Computed values

| Formula | Symmetry | Case | Theory | Remark | Result | lab value |
|---|---|---|---|---|---|---|
| Cd2SSe | I212121 | - | r²SCAN | - | length of lattice vector a 6.011 angstrom; length of lattice vector b 6.012 angstrom; cell length c 24.02 angstrom; mass density 5.141 g/cc; mean nearest-neighbour distance 2.576 angstrom | - |
| NaMnNbO$_4$ | P4$_3$22 | - | PBE+U | - | length of lattice vector a 6.491 angstrom; cell length c 8.754 angstrom | - |
| Sb$_2$O$_2$ClBr | - | freestanding sheet, +2.4% in-plane uniaxial strain perpendicular to the shortest lattice vector | GGA-PBEsol | - | length of lattice vector a 3.715 angstrom; length of lattice vector b 7.687 angstrom; mean nearest-neighbour distance 2.496 angstrom; thickness t measured between outermost atomic centres 5.532 angstrom; shortest O–neighbor distance in the first coordination shell 2.226 angstrom; longest O–X distance (X = first-shell neighbor) 2.281 angstrom | - |
| CdZnS$_2$ | P3m1 | - | GGA-PBEsol | - | length of lattice vector a 3.938 angstrom; cell length c 6.531 angstrom; mass density 4.580 g/cc; mean nearest-neighbour distance 2.373 angstrom; shortest Cd–neighbor distance in the first coordination shell 2.485 angstrom; longest Cd–X distance (X = first-shell neighbor) 2.513 angstrom | - |
| MoCr2Si6 | C222 | +0.5% biaxial strain in the (001) plane | GGA-PBE | - | length of lattice vector a 4.527 angstrom; length of lattice vector b 7.794 angstrom; cell length c 6.423 angstrom; mass density 5.399 g/cc; mean nearest-neighbour distance 2.480 angstrom; shortest Mo–neighbor distance in the first coordination shell 2.553 angstrom | - |
| SrFe4Pb2 | I4/mcm | - | GGA-PBE | - | length of lattice vector a 8.402 angstrom; cell length c 7.965 angstrom | - |
| indium antimonide (InSb) | - | - | GGA-PBE | - | length of lattice vector a 6.636 angstrom; mass density 5.378 g/cc; mean nearest-neighbour distance 2.873 angstrom; shortest Sb–neighbor distance in the first coordination shell 2.873 angstrom; longest Sb–X distance (X = first-shell neighbor) 2.873 angstrom | a = 6.479 Å (298 K), density 5.77 g/cm³ (300 K) |
| iodine trifluoride (IF$_3$) | Cmc2$_1$ | - | rev-vdW-DF2 | doubtful | length of lattice vector a 5.307 angstrom; length of lattice vector b 7.846 angstrom | - |
| Pb$_6$TeS$_2$Se$_3$ | Cm | - | GGA-PBE | - | length of lattice vector a 17.26 angstrom; length of lattice vector b 4.295 angstrom; cell length c 10.74 angstrom; mass density 7.459 g/cc; mean nearest-neighbour distance 2.944 angstrom; conventional unit cell angle β 110.8 degrees | - |
| Zr4CN3 | Cmmm | +0.75% biaxial strain in the (001) plane | GGA-PBE | - | length of lattice vector a 6.594 angstrom; length of lattice vector b 9.318 angstrom; cell length c 3.256 angstrom; mass density 6.954 g/cc; mean nearest-neighbour distance 2.312 angstrom; shortest N–neighbor distance in the first coordination shell 2.317 angstrom | - |
| Li2CdZnP2 | R3m | -1% biaxial strain in the (0001) plane | GGA-PBEsol | - | length of lattice vector a 4.103 angstrom; cell length c 20.45 angstrom; mass density 4.238 g/cc; mean nearest-neighbour distance 2.484 angstrom; shortest P–neighbor distance in the first coordination shell 2.439 angstrom; longest P–X distance (X = first-shell neighbor) 2.692 angstrom | - |
| W$_3$Re | Immm | +1.6% [010] uniaxial strain | r²SCAN | - | length of lattice vector a 3.136 angstrom; length of lattice vector b 4.532 angstrom; cell length c 8.885 angstrom; mass density 19.40 g/cc; mean nearest-neighbour distance 2.712 angstrom; shortest W–neighbor distance in the first coordination shell 2.705 angstrom | - |
| RbNaHI | P4mm | +2% [001] uniaxial strain | GGA-PBE | - | length of lattice vector a 4.330 angstrom; cell length c 7.606 angstrom; mass density 2.753 g/cc; mean nearest-neighbour distance 2.691 angstrom; shortest H–neighbor distance in the first coordination shell 2.211 angstrom; longest H–X distance (X = first-shell neighbor) 2.211 angstrom | - |
| Sb$_4$As$_3$I$_3$ | C2/m | ε$_{biax}$ = -1% in the (001) plane | PBE+D3(BJ) | - | length of lattice vector a 21.05 angstrom; length of lattice vector b 3.982 angstrom; cell length c 7.019 angstrom; mass density 6.170 g/cc; mean nearest-neighbour distance 2.799 angstrom; shortest Sb–neighbor distance in the first coordination shell 2.789 angstrom | - |
| Li$_2$Ni$_3$SbO$_8$ | R-3m | - | GGA-PBEsol | - | length of lattice vector a 5.781 angstrom; cell length c 14.62 angstrom; mass density 5.178 g/cc; mean nearest-neighbour distance 1.925 angstrom | - |
| Pt$_3$Cd$_3$AlAs | Pmm2 | - | GGA-PBEsol | - | length of lattice vector a 3.638 angstrom; length of lattice vector b 8.619 angstrom; cell length c 4.329 angstrom; mass density 12.53 g/cc; mean nearest-neighbour distance 2.701 angstrom | - |
| tetragonal LaC2 | I4/mmm | - | GGA-PBEsol | - | length of lattice vector a 3.889 angstrom; cell length c 6.530 angstrom; mass density 5.480 g/cc; mean nearest-neighbour distance 1.736 angstrom | a = 3.92, c = 6.55 Å (C11, CaC2 type), density 5.35 g/cm³ (293 K) |
| GaAlBAs$_3$ | P3m1 | - | GGA-PBE | - | length of lattice vector a 3.840 angstrom; cell length c 9.556 angstrom; mass density 4.522 g/cc; mean nearest-neighbour distance 2.285 angstrom; shortest Al–neighbor distance in the first coordination shell 2.409 angstrom; longest Al–X distance (X = first-shell neighbor) 2.459 angstrom | - |
| RuPdNi2Ge4 | Pm | -1.5% biaxial strain in the (001) plane | GGA-PBEsol | - | length of lattice vector a 5.593 angstrom; length of lattice vector b 3.173 angstrom; cell length c 6.314 angstrom; mass density 9.121 g/cc; mean nearest-neighbour distance 2.393 angstrom; shortest Ni–neighbor distance in the first coordination shell 2.397 angstrom | - |
| ZrHfN$_2$ | P4/mmm | - | GGA-PBEsol | - | length of lattice vector a 3.200 angstrom; cell length c 4.530 angstrom; mass density 10.66 g/cc; mean nearest-neighbour distance 2.263 angstrom | - |
| Ge$_3$Si$_3$N$_8$ | P-6 | -1% [0001] uniaxial strain | GGA-PBE | - | length of lattice vector a 7.931 angstrom; cell length c 2.996 angstrom; mass density 4.215 g/cc; mean nearest-neighbour distance 1.778 angstrom; shortest Ge–neighbor distance in the first coordination shell 1.838 angstrom; longest Ge–X distance (X = first-shell neighbor) 1.877 angstrom | - |
| titanium orthosilicate (TiSiO$_4$) | P2 | - | GGA-PBEsol | - | length of lattice vector a 5.792 angstrom; length of lattice vector b 5.313 angstrom; cell length c 9.206 angstrom; mass density 2.461 g/cc; mean nearest-neighbour distance 1.683 angstrom; conventional unit cell angle β 90.14 degrees | - |
| fluorite-type magnesium fluoride | - | - | GGA-PBEsol | - | length of lattice vector a 4.924 angstrom; mass density 3.467 g/cc; mean nearest-neighbour distance 2.132 angstrom; shortest Mg–neighbor distance in the first coordination shell 2.132 angstrom; longest Mg–X distance (X = first-shell neighbor) 2.132 angstrom | MgF2 (sellaite, rutile type, P42/mnm): density 3.177 g/cm³ (291 K, X-ray diffraction) |
| Ba$_3$Si$_6$N$_2$O$_{12}$ | P-3 | +2% [1-100] uniaxial strain | r²SCAN | - | length of lattice vector a 7.620 angstrom; cell length c 6.469 angstrom; mass density 4.143 g/cc; mean nearest-neighbour distance 1.772 angstrom; shortest Si–neighbor distance in the first coordination shell 1.589 angstrom; longest Si–X distance (X = first-shell neighbor) 1.744 angstrom | unstrained Ba3Si6N2O12 (P-3): a = 7.505, c = 6.47 Å |
| TaNb$_2$P$_3$ | I4/mmm | external pressure of 4 GPa | GGA-PBEsol | - | length of lattice vector a 3.526 angstrom; cell length c 14.98 angstrom; mass density 8.199 g/cc; mean nearest-neighbour distance 2.471 angstrom; shortest P–neighbor distance in the first coordination shell 2.465 angstrom; longest P–X distance (X = first-shell neighbor) 2.551 angstrom | - |
| rock-salt LaTe | Fm-3m | - | GGA-PBE | - | length of lattice vector a 6.488 angstrom; mass density 6.482 g/cc; mean nearest-neighbour distance 3.244 angstrom | a = 6.409 Å (NaCl type), density 6.68 g/cm³ (cubic, theoretical density) |
| WMoN$_2$ | Cc | ε$_{biax}$ = -2% in the (001) plane | r²SCAN | - | length of lattice vector a 5.623 angstrom; length of lattice vector b 9.838 angstrom; cell length c 5.746 angstrom; mass density 12.87 g/cc; mean nearest-neighbour distance 2.147 angstrom; shortest N–neighbor distance in the first coordination shell 2.135 angstrom | - |
| TaMo$_3$S$_8$ | Imm2 | +0.5% [010] uniaxial strain | PBE+D3(BJ) | - | length of lattice vector a 3.190 angstrom; length of lattice vector b 24.01 angstrom; cell length c 5.529 angstrom; mass density 5.687 g/cc; mean nearest-neighbour distance 2.410 angstrom; shortest Mo–neighbor distance in the first coordination shell 2.407 angstrom | - |
| In$_2$GaAlP$_4$ | Cm | - | r²SCAN | - | length of lattice vector a 13.30 angstrom; length of lattice vector b 4.010 angstrom; cell length c 6.975 angstrom; mass density 4.079 g/cc; mean nearest-neighbour distance 2.412 angstrom; conventional unit cell angle β 99.89 degrees | - |
| 4H-silver | P6$_3$/mmc | starting from the P63/mmc structure | GGA-PBEsol | - | length of lattice vector a 2.868 angstrom; cell length c 9.355 angstrom; mass density 10.75 g/cc; mean nearest-neighbour distance 2.866 angstrom; minimum distance from Ag to any other atom 2.866 angstrom | a = 2.886, c = 10 Å (diffraction); Ag (Fm-3m): density 10.5 g/cm³ (pure) |
| Li$_2$Ag$_3$ | I4/mmm | ε$_{biax}$ = +0.8% in the (001) plane | GGA-PBEsol | - | length of lattice vector a 3.237 angstrom; cell length c 14.80 angstrom; mass density 7.226 g/cc; mean nearest-neighbour distance 2.690 angstrom; shortest Li–neighbor distance in the first coordination shell 2.679 angstrom; longest Li–X distance (X = first-shell neighbor) 3.237 angstrom | - |
| SrFe$_2$P$_4$O$_{14}$ | P-1 | without spin polarization | GGA-PBE | - | length of lattice vector a 4.755 angstrom; length of lattice vector b 7.020 angstrom; cell length c 7.700 angstrom; mass density 3.678 g/cc; mean nearest-neighbour distance 1.619 angstrom | SrFe2P4O14 (P-1): a = 4.795, b = 7.108, c = 7.83 Å (diffraction, on the paper's own axes) |